First-principles data

crystal; space group; system; functional; cell volume per atom [Å^3/atom]; experiment
siderite (ferrous carbonate); -; -2% isotropic strain within the (11-20) plane; SevenNet-0 (machine-learned potential); 10.0; unstrained FeCO3 (R-3c): volume 9.75 Å³/atom (diffraction)
PtAgCu4; Pm; -0.5% isotropic strain within the (001) plane; MACE-MPA-0 (machine-learned potential); 13.6; -
Hf4WSi5; R-3m; -; DFT-r2SCAN; 18.3; -
Ca3In; Fm-3m; +1.5% isotropic strain within the (111) plane; CHGNet 0.3.0 (machine-learned potential); 33.0; -
Rb2BrI; P4/mmm; -; PET-MAD-S 1.6+D3(BJ) (machine-learned potential); 38.1; -
TiIrO4; Pmmm; under uniaxial strain of -1% in the [010] direction; DFT-PBE; 10.8; -
MgZnSi2O6; Cm; -; MACE-MPA-0 (machine-learned potential); 10.9; -
TaWAs2Cl2; P-6m2; at 4 GPa; optB88-vdW; 18.3; -
InGa3P2Sb2; R3m; -; PET-MAD-S 1.6 (machine-learned potential); 25.9; -
CdZnO2; P4/mmm; -; DFT-PBE; 12.1; -
trigonal selenium; -; -; rVV10; 26.8; volume 27.10 Å³/atom (diffraction)
MgPbO2; P4mm; pressurized to 3 GPa; DFT-PBEsol; 15.3; -
CoNiGe2; Pmc21; -; DFT-r2SCAN; 13.1; -
fluorite-type lanthanum dihydride; -; -; rev-vdW-DF2; 15.0; volume 15.17 Å³/atom (diffraction)
AgCoAsCl; R3m; -; DFT-PBE; 18.2; -
VZr; Pm-3m; -; DFT-PBEsol; 18.3; -